First-principles data

When Cs2Rb2TiO4 in P-1, #2 is calculated with HSE06 hybrid DFT, the theoretical E_g^dir is 3.75 eV and the theoretical band gap in the presence of spin-orbit coupling is 3.71 eV. We ran HSE06 hybrid DFT on HgAsP in C2221, #20 and found that its theoretical E_g^dir is 0.87 eV. We ran HSEsol on CsScSnS4 in C2/m and found that its theoretical E_g^dir is 1.57 eV, its theoretical band gap in the presence of spin-orbit coupling is 1.56 eV, its density ρ is 3.60 g/cm³ and its formation energy ΔE_cp relative to the most competing phases is 3 meV per atom. When BP7O10N6 in P1, #1 is calculated with r2SCAN meta-GGA, the theoretical E_g^dir is 6.43 eV. When BeSiS3 in P42/mnm, #136 is calculated with r2SCAN meta-GGA, the theoretical E_g^dir is 3.43 eV. We ran HSE06 hybrid DFT on Mg3BN3 in P63/mmc, #194 and found that its theoretical E_g^dir is 2.53 eV. When CsRbAl6Ge2Sb4 in Pm, #6 is calculated with HSE06 hybrid DFT, the theoretical E_g^dir is 0.61 eV, the theoretical band gap in the presence of spin-orbit coupling is 0.30 eV, the density ρ is 4.00 g/cm³ and the formation energy ΔE_cp relative to the most competing phases is 28 meV per atom. We ran r2SCAN meta-GGA on AgAlSi2As4 in I-4, #82 and found that its theoretical E_g^dir is 1.09 eV. When B1 YN is calculated with r2SCAN meta-GGA, the theoretical E_g^dir is 1.00 eV. Measurements on it find a smallest direct gap of 1.45 eV (powder, optical absorption edge). We ran HSE06 hybrid DFT on SmHgW2O8 in P-1, #2 (remark: 4f levels left out) and found that its theoretical E_g^dir is 4.16 eV and its theoretical band gap in the presence of spin-orbit coupling is 4.02 eV. When Sr3Ta2O8 in C2/c, #15 is calculated with HSE06 hybrid DFT, the theoretical E_g^dir is 5.62 eV and the theoretical band gap in the presence of spin-orbit coupling is 5.60 eV. We ran HSE06 hybrid DFT on BeB10C4 in C2, #5 and found that its theoretical E_g^dir is 2.27 eV.